First-principles data

WMoS4 (P-6m2), -1% uniaxial strain along [1-100] by PBE+D3(BJ) → lowest optical phonon at the zone centre (negative if imaginary) 33.05 cm⁻¹, mean electronic relative permittivity 12.14, long-wavelength refractive index (mean over directions) 3.485
silver indium selenide (AgInSe₂) (P4/nmm), -3% (001) biaxial strain by PBEsol → density of states within about 0.2 eV of the Fermi level 0.221 states/eV per atom, mean in-plane stress, positive in tension -0.726 GPa
CrMnAs₂ (Pmc2₁) by SCAN (remark: doubtful) → density of states within about 0.2 eV of the Fermi level 0.571 states/eV per atom, spin polarisation near the Fermi level -29.95 %
CuInSn (Cm) by PBEsol → energy of formation 0.02 eV/atom
NiO, sheet, +1% biaxial strain in its plane by MS2 → theoretical band gap 0.00 eV
YInN₂ (C2/m) by PET-OMAD-S (machine-learned potential) → bulk modulus 165 GPa
MgSnO2 (P21/m), -0.5% uniaxial strain along [010] by revPBE+D3(BJ) → mean electron mass 0.59 m_e
V2CSi (R-3m) by rSCAN (remark: doubtful: the average over energy may be far from the value at the Fermi level itself, and can even change the other way) → density of states within about 0.2 eV of the Fermi level 0.933 states/eV per atom
tin dioxide (SnO₂) (P4₂/nmc) by GW (G₀W₀@PBE) → theoretical smallest direct gap 1.910 eV; vs measured: SnO2 (P42/mnm): band gap 3.5 eV (n-type electrode)
MgFe₆GaGe₅ (P6̄m2) by PBE → energy of formation -0.17 eV/atom
WTiMo2S8 (P-6m2) by r2SCAN → density of states within about 0.4 eV of the Fermi level 0.133 states/eV per atom
Ba2FeTaO6 (P4/mmm), +4.5% shear strain between [001] and [110] by HSE06 → net moment 0.50 μB/atom
In₂AlBZrO₆ (R3m) by PBE → theoretical smallest direct gap 2.483 eV
K₂Li₈TaNbO₁₀ (P1), -0.8% (010) biaxial strain by SevenNet-0 (machine-learned potential) → energy relative to the unstrained cell 0.725 meV/atom, mean in-plane stress, positive in tension -1.286 GPa
cubic K2SnBr6 (Fm-3m), -0.8% biaxial strain in the (001) plane by PBEsol (remark: doubtful) → hole mass (harmonic mean over directions) 0.992 m_e
MgNiF4 (Cmmm) by PBE+U → transverse speed of sound in a polycrystal 3.244 km/s, elastic Debye temperature 476.5 K
Ba3In2O6 (I4/mmm) by AM05 → theoretical band gap 0.98 eV; vs measured: band gap 2.8 eV (tetragonal, powder)
In₃PAs₂ (Imm2) by PBE (remark: doubtful) → shear modulus (Hill average) 26.26 GPa, Young's modulus (Hill average) 67.39 GPa, Poisson's ratio (Hill average) 0.283, Vickers hardness (empirical estimate) 3.965 GPa, longitudinal speed of sound in a polycrystal 4.127 km/s, transverse speed of sound in a polycrystal 2.269 km/s
BaCuPbO₄ (I4mm), +1.5% (100) biaxial strain by PBEsol → density of states within about 0.2 eV of the Fermi level 0.397 states/eV per atom, energy relative to the unstrained cell 2.670 meV/atom
TaTi3Si2Ge2 (Pmmm) by PBE → volume 15.8 Å³/atom
InGaP₂ (P3m1), -0.8% (0001) biaxial strain by PET-OMat-S (machine-learned potential) (remark: without LO-TO splitting) → top optical phonon 342 cm-1; vs measured: unstrained InGaP2 (alloy, F-43m): highest zone-centre phonon 372 cm⁻¹ (infrared transmission)
Er₆Ni₇Al₁₆ (Fm3̄m) by PBE → lattice constant a 12.37 Å
SnSi₅C₆ (R3) by GFN1-xTB (tight binding) → mean electron mass 0.62 m_e
antifluorite lithium telluride by GW (G₀W₀@PBEsol) → theoretical smallest direct gap 4.545 eV